Computed values

HfZrN2 in P-6m2, -3% biaxial strain in the (0001) plane, other dimensions held by rSCAN → calculated bandgap 0.00 eV
tetragonal Ba2ZrSnO6 in P4/mmm by DFT (PBE) → calculated bandgap 3.42 eV; vs expt.: BaZr0.5Sn0.5O3 (alloy, Pm-3m): band gap = 4.2 eV (UV-vis diffuse reflectance at room temperature)
rhombohedral InAlO3 in R32, +1% biaxial strain parallel to (10-10) by HSE06@PBE → calculated bandgap 4.14 eV
monoclinic Hg2ZnTe3 in C2, -1% biaxial strain parallel to (100) by PBE0@PBE → calculated bandgap 1.43 eV